Q: What does r2SCAN+rVV10 give for cubic ZrCu<sub>4</sub>Ag (F-43m, cubic)?
A: The volume is 13.7 A^3/atom.

Q: What does r2SCAN+rVV10 give for V2TeSe3 (Pm)?
A: The volume is 21.8 A^3/atom.

Q: What does r²SCAN give for orthorhombic InAl<sub>2</sub>P<sub>3</sub> (Imm2, orthorhombic)?
A: The volume is 22.1 A^3/atom.

Q: What does HSEsol give for Be8Si8Sb15As (C2)?
A: The volume is 23.5 A^3/atom.

Q: What does r2SCAN+rVV10 give for anatase titanium dioxide (I4<sub>1</sub>/amd, tetragonal)?
A: The volume is 11.3 A^3/atom.
Experimentally, TiO2 (I41/amd) has a volume of 11.36 Å³/atom (diffraction).

Q: What does r²SCAN give for A15 niobium-germanium?
A: The volume is 17.0 A^3/atom.
As measured, it has a volume of 17.25 Å³/atom (diffraction).

Task: estimate the r²SCAN result for tetragonal SrPdSn<sub>3</sub> (I4mm, tetragonal).
Answer: volume 26.3 A^3/atom
Experiment gives it a volume of 25.77 Å³/atom (diffraction).

Task: estimate the r²SCAN result for tetragonal Dy<sub>2</sub>InTe (P4/mmm, tetragonal).
Answer: volume 27.1 A^3/atom

Q: What does r²SCAN give for monoclinic Y<sub>3</sub>ZrO<sub>6</sub> (P2<sub>1</sub>/m, monoclinic)?
A: The volume is 13.2 A^3/atom.

Q: What does r²SCAN give for orthorhombic TmBiO<sub>3</sub> (Ibca, orthorhombic)?
A: The volume is 15.5 A^3/atom.

Task: estimate the r²SCAN result for orthorhombic NiPt<sub>2</sub>Zn (Cmmm, orthorhombic).
Answer: volume 13.6 A^3/atom

Q: What does r²SCAN give for tetragonal InSn<sub>2</sub>I<sub>5</sub> (I4/mcm, tetragonal)?
A: The volume is 38.8 A^3/atom.

Q: What does r²SCAN give for hexagonal Mg<sub>14</sub>ZnAl (P-6m2, hexagonal)?
A: The volume is 21.4 A^3/atom.

Q: What does r2SCAN+U give for Sr7Cu8SnO16 (C2)?
A: The volume is 13.1 A^3/atom.

Task: estimate the r2SCAN+rVV10 result for MgIn2N2 (R-3m).
Answer: volume 14.4 A^3/atom

Q: What does r²SCAN give for Cu72Si23Bi (P-6m2)?
A: The volume is 11.8 A^3/atom.

Task: estimate the r²SCAN result for rhombohedral FeCo<sub>6</sub> (R-3m, rhombohedral).
Answer: volume 11.1 A^3/atom

Task: estimate the r2SCAN+rVV10 result for triclinic Bi<sub>24</sub>NbSb<sub>7</sub>S<sub>48</sub> (P1, triclinic).
Answer: volume 25.7 A^3/atom

Q: What does r2SCAN+rVV10 give for orthorhombic Y<sub>2</sub>Ag<sub>2</sub>Zn (Immm, orthorhombic)?
A: The volume is 22.1 A^3/atom.

Task: estimate the optB86b-vdW result for 1T-silicon ditelluride (P-3m1, trigonal).
Answer: volume 27.6 A^3/atom

Q: What does r²SCAN give for Ti3Re2Ag (P4/mmm)?
A: The volume is 15.8 A^3/atom.

Q: What does r²SCAN give for Ca2Ag5 (Ibam)?
A: The volume is 21.7 A^3/atom.

Q: What does r²SCAN give for cubic Y<sub>2</sub>HgTl (Fm-3m, cubic)?
A: The volume is 26.2 A^3/atom.

Q: What does r²SCAN give for cubic LiHf<sub>7</sub>N<sub>8</sub> (Fm-3m, cubic)?
A: The volume is 11.4 A^3/atom.